{"compound": "RbAuCl4", "space_group": "C2/c", "method": "RPBE", "calculated minimum vertical gap between the valence and conduction bands [eV]": 1.98}
{"compound": "UB2", "space_group": "P6/mmm", "method": "DFT (PBE)", "cell length a [Å]": 3.086, "c lattice constant [Å]": 4.012, "expt.": "a = 3.14, c = 3.99 Å (hexagonal)"}
{"compound": "orthorhombic BaI2", "space_group": "Pnma", "method": "r2SCAN, corrected for spin-orbit coupling", "heat of formation [eV/atom]": -2.07, "expt.": "formation enthalpy -144 kcal/mol (PbCl2 type, 298 K)"}
{"compound": "NaNO2", "space_group": "Imm2", "method": "HSE06 hybrid DFT", "heat of formation [eV/atom]": -0.85, "expt.": "formation enthalpy -358.7 kJ/mol (298 K)"}
{"compound": "type-I clathrate K4Si23", "method": "SCAN", "vL [km s⁻¹]": 8.12, "transverse speed of sound [km s⁻¹]": 4.93, "Debye temp. [K]": 597, "expt.": "Debye temperature 577 K (type-I clathrate)"}
{"compound": "Tl2SnS3", "space_group": "C2/m", "method": "vdW-DF-cx", "heat of formation [eV/atom]": -0.41}
{"compound": "geikielite (MgTiO3)", "space_group": "R-3", "method": "DFT (PBEsol)", "rigidity modulus μ of the isotropic aggregate [GPa]": 88.7, "polycrystalline Young's modulus E [GPa]": 227, "polycrystalline Poisson's ratio ν": 0.280, "second-order elastic constant C11 [GPa]": 329, "second-order elastic constant C12 [GPa]": 143, "second-order elastic constant C13 [GPa]": 90.5}
{"compound": "PbCl2-type ThS2", "method": "r2SCAN, corrected for spin-orbit coupling", "heat of formation [eV/atom]": -2.30, "expt.": "formation enthalpy -626 kJ/mol (298.15 K)"}
{"compound": "ZnAl2O4 spinel", "space_group": "Fd-3m", "method": "rVV10", "remark": "without LO-TO splitting", "highest optical phonon frequency at Γ [1/cm]": 740, "expt.": "highest zone-centre phonon 758 cm⁻¹ (single crystal, Raman)"}
{"compound": "Cr2AlC MAX phase", "space_group": "P63/mmc", "method": "r2SCAN+rVV10", "spin magnetic moment of Cr [μB]": 1.29, "spin magnetic moment of C [μB]": 0.09}
{"compound": "BaB6", "space_group": "Pm-3m", "system": "using the HSE06-relaxed structure", "method": "QSGW", "calculated minimum vertical gap between the valence and conduction bands [eV]": 0.84}
{"compound": "triclinic CuWO4", "space_group": "P-1", "method": "LAK", "second-order elastic constant C33 [GPa]": 189, "second-order elastic constant C44 [GPa]": 76.2, "second-order elastic constant C66 [GPa]": 71.3}
{"compound": "hcp Zn", "space_group": "P63/mmc", "method": "HSE06+D3", "second-order elastic constant C33 [GPa]": 77.6, "second-order elastic constant C44 [GPa]": 46.9, "second-order elastic constant C66 [GPa]": 90.4, "expt.": "C33 64 GPa (hexagonal, single crystal), C44 38.3 GPa (single crystal, 298 K, adiabatic), C66 63 GPa (single crystal)"}
{"compound": "CePt", "space_group": "Cmcm", "method": "DFT-LDA", "net magnetization [μB/atom]": 0.15}
{"compound": "PrPt", "space_group": "Pnma", "method": "DFT (PBEsol)", "heat of formation [eV/atom]": -1.04, "expt.": "PrPt (Cmcm): formation enthalpy -206.9 kJ/mol (298 K, high temperature calorimetry)"}
{"compound": "galena (PbS)", "method": "DFT (PBE)", "average volume per atom [Å3/atom]": 27.1, "expt.": "volume 25.86 Å³/atom (120 K, diffraction)"}
{"compound": "chalcopyrite CdSnP2", "method": "r2SCAN0", "cell length a [Å]": 5.908, "c lattice constant [Å]": 11.519, "expt.": "a = 5.9, c = 11.518 Å (chalcopyrite, 298 K)"}
{"compound": "T′-phase Nd2CuO4", "method": "HSEsol", "cell length a [Å]": 3.914, "c lattice constant [Å]": 12.117, "expt.": "a = 3.94, c = 12.15 Å (tetragonal)"}
{"compound": "BaV2O6·H2O", "space_group": "P212121", "method": "BEEF-vdW", "second-order elastic constant C33 [GPa]": 27.8, "second-order elastic constant C44 [GPa]": 11.3, "second-order elastic constant C66 [GPa]": 23.3}
{"compound": "Ti3GeC2 MAX phase", "method": "OFR2", "average volume per atom [Å3/atom]": 12.1}
{"compound": "Zn2MoO4(SeO3)", "space_group": "P21", "system": "r²SCAN-relaxed geometry", "method": "QSGW", "calculated electronic band gap [eV]": 7.41}
{"compound": "elpasolite Cs2NaFeCl6", "method": "HSE06+D3", "remark": "the highest of several", "wavenumber of the LO mode at the zone centre [1/cm]": 310}
{"compound": "Nd3Ni13B2", "space_group": "P6/mmm", "method": "AM05", "remark": "4f moments left out", "net magnetization [μB/atom]": 0.06, "expt.": "Nd3Ni13B2 (phase not stated): saturation moment per atom 0.381 μB (4.2 K, at 9 T)"}
{"compound": "Fe2(SeO3)3", "space_group": "P63/m", "method": "BEEF-vdW", "spin magnetic moment of Fe [μB]": 3.71}
{"compound": "Tl2BiP2S7", "space_group": "C2/c", "method": "HSE06, corrected for spin-orbit coupling", "calculated minimum vertical gap between the valence and conduction bands [eV]": 2.47}
{"compound": "B19 TiPd", "method": "DFT (PBEsol)", "average volume per atom [Å3/atom]": 15.1, "expt.": "TiPd (Pm-3m): volume 16.08 Å³/atom (diffraction)"}
{"compound": "NbF5", "space_group": "C2/m", "method": "revPBE+D3", "heat of formation [eV/atom]": -2.95, "expt.": "formation enthalpy -1813.8 kJ/mol (298 K)"}
{"compound": "Ni3Sn4", "space_group": "C2/m", "method": "B3LYP", "average volume per atom [Å3/atom]": 18.6, "expt.": "volume 17.86 Å³/atom (diffraction)"}
{"compound": "Cs2SnP2Se6", "space_group": "P21/c", "method": "B3LYP", "remark": "it relaxed far from the starting structure", "average volume per atom [Å3/atom]": 39.3, "expt.": "volume 32.97 Å³/atom (293 K, diffraction)"}
{"compound": "ZrI3", "space_group": "Pmmn", "method": "PBE0", "cell length a [Å]": 6.716, "lattice constant b [Å]": 13.821, "c lattice constant [Å]": 8.032, "expt.": "a = 6.679, b = 12.594, c = 7.292 Å (293 K, diffraction, on the paper's own axes)"}
{"compound": "marcasite-type RuSb2", "method": "HSE06+D3", "cell length a [Å]": 5.875, "lattice constant b [Å]": 6.592, "c lattice constant [Å]": 3.119, "expt.": "a = 5.951, b = 6.674, c = 3.179 Å (X-ray diffraction, on the paper's own axes)"}
{"compound": "stannite Cu2CoSnS4", "method": "DFT (PBEsol)", "average volume per atom [Å3/atom]": 18.6, "expt.": "volume 19.63 Å³/atom (diffraction)"}